* NbP (#109), uniaxial strain ∥ [110]: -3%: GGA-PBEsol (remark: without LO-TO splitting) highest optical phonon frequency at Γ 406 cm^-1; vs lab value: unstrained NbP (I41md): highest zone-centre phonon 391 cm⁻¹ (single crystal, Raman at room temperature)
* Ti2N2O (Cmc21): DFT-LDA calculated band-gap energy 2.0 eV